Simulation summary

| Crystal | Space group | System | Theory | Remark | Result | experiment |
|---|---|---|---|---|---|---|
| β-SiC | - | - | PBEsol on HSE06 bands + spin-orbit coupling | - | 300 K electron mobility averaged over x, y and z 2158 cm²/Vs; electron mobility μ_n (avg. in strained plane, T = 300 K) 2158 cm²/Vs; out-of-plane electron mobility at room temperature under in-plane strain 2158 cm²/Vs; hole mobility μ_h at room temperature (averaged over directions) 175.0 cm²/Vs; average μ_h in the strain plane at room temperature 175.0 cm²/Vs; μ_h,⊥ (⊥ to strained plane, T = 300 K) 175.0 cm²/Vs | electron mobility 800 cm²/(V s) (295 K, Hall mobility), hole mobility 100 cm²/(V s) (3C, 298 K, low doping) |
| SnSi3 (tin silicide) | P-4m2 | - | PBEsol on HSE06 bands + spin-orbit coupling | doubtful | 300 K electron mobility averaged over x, y and z 1854 cm²/Vs; mobility of electrons within the basal plane at room temperature 1286 cm²/Vs; electron mobility μ_e in the c direction at room temperature 2991 cm²/Vs; hole mobility μ_h at room temperature (averaged over directions) 3358 cm²/Vs; hole mobility in the ab plane at room temperature 3388 cm²/Vs; 300 K hole mobility along the crystallographic c axis 3299 cm²/Vs | - |
| beta-BeO | - | (110) biaxial strain, ε = -2% | PBEsol on HSE06 bands + spin-orbit coupling | - | 300 K electron mobility averaged over x, y and z 435.8 cm²/Vs; electron mobility μ_n (avg. in strained plane, T = 300 K) 446.8 cm²/Vs; out-of-plane electron mobility at room temperature under in-plane strain 413.7 cm²/Vs | - |
| BaZrN2 (barium zirconium nitride) | I-42d | - | PBEsol on HSE06 bands + spin-orbit coupling | - | 300 K electron mobility averaged over x, y and z 68.14 cm²/Vs; mobility of electrons within the basal plane at room temperature 69.92 cm²/Vs; electron mobility μ_e in the c direction at room temperature 64.59 cm²/Vs; hole mobility μ_h at room temperature (averaged over directions) 36.05 cm²/Vs; hole mobility in the ab plane at room temperature 43.02 cm²/Vs; 300 K hole mobility along the crystallographic c axis 22.12 cm²/Vs | - |
| intermetallic RuGa2 | Fddd | - | PBEsol on HSE06 bands + spin-orbit coupling | - | 300 K electron mobility averaged over x, y and z 14.38 cm²/Vs; electron mobility μ_n (avg. in strained plane, T = 300 K) 11.89 cm²/Vs; out-of-plane electron mobility at room temperature under in-plane strain 19.36 cm²/Vs; hole mobility μ_h at room temperature (averaged over directions) 696.9 cm²/Vs; average μ_h in the strain plane at room temperature 711.8 cm²/Vs; μ_h,⊥ (⊥ to strained plane, T = 300 K) 667.0 cm²/Vs | hole mobility 129 cm²/(V s) (polycrystal, 95% dense, 1.1e+18 carriers per cm³, 300 K, Hall mobility, Hall effect) |
| wurtzite AlN | P63mc | +1.5% shear strain between [0001] and [1-100] | PBEsol on HSE06 bands + spin-orbit coupling | - | 300 K electron mobility averaged over x, y and z 838.4 cm²/Vs; hole mobility μ_h at room temperature (averaged over directions) 71.27 cm²/Vs | unstrained AlN (P63mc): electron mobility 426 cm²/(V s); unstrained AlN (wurtzite, P63mc): hole mobility 14 cm²/(V s) (highest value) |
| S2 Te1 | C2 | (100) biaxial strain, ε = +3.6% | PBEsol on HSE06 bands + spin-orbit coupling | - | 300 K electron mobility averaged over x, y and z 150.0 cm²/Vs; electron mobility μ_n (avg. in strained plane, T = 300 K) 167.2 cm²/Vs; out-of-plane electron mobility at room temperature under in-plane strain 115.7 cm²/Vs; hole mobility μ_h at room temperature (averaged over directions) 65.69 cm²/Vs; average μ_h in the strain plane at room temperature 82.98 cm²/Vs; μ_h,⊥ (⊥ to strained plane, T = 300 K) 31.09 cm²/Vs | - |
| TiSiC2 | R3m | +1% uniaxial strain along [0001] | PBEsol on HSE06 bands + spin-orbit coupling | doubtful | 300 K electron mobility averaged over x, y and z 76.53 cm²/Vs; electron mobility along the stress direction at room temperature 61.20 cm²/Vs; electron mobility μ_e at room temperature averaged over directions normal to the stress axis 84.20 cm²/Vs | - |
| GaAl2BP4 | P3m1 | - | PBEsol on HSE06 bands + spin-orbit coupling | - | 300 K electron mobility averaged over x, y and z 142.6 cm²/Vs; mobility of electrons within the basal plane at room temperature 205.2 cm²/Vs; electron mobility μ_e in the c direction at room temperature 17.35 cm²/Vs; electron mobility μ_n (avg. in strained plane, T = 300 K) 205.2 cm²/Vs; out-of-plane electron mobility at room temperature under in-plane strain 17.35 cm²/Vs; hole mobility μ_h at room temperature (averaged over directions) 140.1 cm²/Vs | - |
| GaAlB2N4 | R3m | - | PBEsol on HSE06 bands + spin-orbit coupling | - | 300 K electron mobility averaged over x, y and z 214.5 cm²/Vs; mobility of electrons within the basal plane at room temperature 185.3 cm²/Vs; electron mobility μ_e in the c direction at room temperature 272.8 cm²/Vs; hole mobility μ_h at room temperature (averaged over directions) 28.67 cm²/Vs; hole mobility in the ab plane at room temperature 41.80 cm²/Vs; 300 K hole mobility along the crystallographic c axis 2.396 cm²/Vs | - |
| Al3 As2 N1 | I-4m2 | +0.75% axial strain in the [110] direction | PBEsol on HSE06 bands + spin-orbit coupling | - | 300 K electron mobility averaged over x, y and z 1395 cm²/Vs; electron mobility along the stress direction at room temperature 1141 cm²/Vs; electron mobility μ_e at room temperature averaged over directions normal to the stress axis 1522 cm²/Vs; hole mobility μ_h at room temperature (averaged over directions) 241.3 cm²/Vs; longitudinal hole mobility μ_h (along the stress, T = 300 K) 286.3 cm²/Vs; mean hole mobility transverse to the applied stress at room temperature 218.8 cm²/Vs | - |
| Cd1 In1 P1 Se1 | R3m | -3% axial strain in the [0001] direction | PBEsol on HSE06 bands + spin-orbit coupling | - | 300 K electron mobility averaged over x, y and z 1859 cm²/Vs; electron mobility along the stress direction at room temperature 1600 cm²/Vs; electron mobility μ_e at room temperature averaged over directions normal to the stress axis 1989 cm²/Vs; hole mobility μ_h at room temperature (averaged over directions) 130.2 cm²/Vs; longitudinal hole mobility μ_h (along the stress, T = 300 K) 275.9 cm²/Vs; mean hole mobility transverse to the applied stress at room temperature 57.30 cm²/Vs | - |